DFT results

When monoclinic ordered PbZnS₀.₅Se₁.₅ (space group No. 6) is calculated with DFT-LDA, the calculated bandgap is 0.79 eV.
We ran DFT (PBEsol) on monoclinic ordered CdSe₀.₅Te₀.₅ (space group No. 8) (+2% biaxial strain in (001), no Poisson relaxation) and found that its calculated bandgap is 0.28 eV.
When rhombohedral V₂CO (space group No. 166) (under 1.5 GPa) is calculated with DFT (PBEsol), the calculated bandgap is 0.00 eV.
We ran DFT (r2SCAN) on Sr2NiWO6 (space group I4/m) (remark: not the ground state) and found that its calculated bandgap is 2.29 eV. As measured, it has a band gap of 3.3 eV (powder, UV-vis diffuse reflectance).
We ran DFT (r2SCAN) on tetragonal HgInGaTe₄ (space group No. 82) (+1.5% (001) biaxial strain) and found that its calculated bandgap is 1.02 eV.
When SnZnO2 (space group Pm) is calculated with RPBE, the calculated bandgap is 0.82 eV.
We ran PBE0@PBE on rhombohedral PbPtF₆ (space group No. 166) and found that its calculated bandgap is 4.49 eV.
We ran MS2 on rhombohedral Na₃Ag₂F₅ (space group No. 166) and found that its calculated bandgap is 1.70 eV.
When Cr6GaAl (space group Pm-3) is calculated with AM05, the calculated bandgap is 0.00 eV.
When InAlPAs (space group R3m) is calculated with PBEsol+D3(BJ), the calculated bandgap is 0.82 eV.
When cubic BeY₃PS₄ (space group No. 215) (-4.5% (001) biaxial strain) is calculated with PBE0@PBE, the calculated bandgap is 2.77 eV.
When ZrMoO5 (space group Pm) (+1% biaxial strain in the (010) plane) is calculated with HSE06@PBE, the calculated bandgap is 2.57 eV.
We ran HSE06@PBE on GeSi3O8 (space group C2/m) and found that its calculated bandgap is 5.76 eV.
When 4H-GeC (P63mc before relaxation) is calculated with DFT (r2SCAN), the calculated bandgap is 2.42 eV.
When Zn6SSe2Te3 (space group P3m1) is calculated with B3LYP, the calculated bandgap is 1.66 eV.
When hexagonal Gd₂O₃ (space group No. 164) is calculated with DFT (r2SCAN), the calculated bandgap is 4.11 eV. Measurements on Gd2O3 (Ia-3) find a band gap of 5.5 eV.
We ran DFT (PBE) on orthorhombic ordered Ga₀.₇₅Al₀.₂₅P₀.₇₅Sb₀.₂₅ (space group No. 25) and found that its calculated bandgap is 0.63 eV.
We ran LAK on orthorhombic LuTaO₄ (space group No. 65) and found that its calculated bandgap is 3.25 eV.
We ran PBE+rVV10L on monoclinic ordered Hf₀.₅Ti₀.₅MoC₂ (space group No. 12) (ε_[010] = -3%, uniaxial) and found that its calculated bandgap is 0.00 eV.
We ran HSE06@PBE on hexagonal WS₂ (space group No. 194) (+2.4% biaxial strain in (0001), no Poisson relaxation) and found that its calculated bandgap is 1.33 eV. Experimentally, unstrained WS2 (2H, P63/mmc) has a band gap of 1.35 eV (single crystal, 300 K, indirect, optical absorption).
When periclase (MgO) (-2.4% (001) biaxial strain) is calculated with GW (G0W0 from LDA), the calculated bandgap is 7.50 eV. In experiments on unstrained MgO (Fm-3m), the band gap is 7.8 eV (direct).
We ran GW (G0W0 from PBE) on trigonal CdSiCS (space group No. 156) and found that its calculated bandgap is 1.42 eV.
We ran DFT (r2SCAN) on a nanosheet of NiTe (biaxially strained in plane by +3.6%) and found that its calculated bandgap is 0.00 eV.
We ran vdW-DF2 on trigonal ordered Ti₀.₂₅Hf₀.₇₅Se₀.₅Te₁.₅ (space group No. 156) and found that its calculated bandgap is 0.00 eV.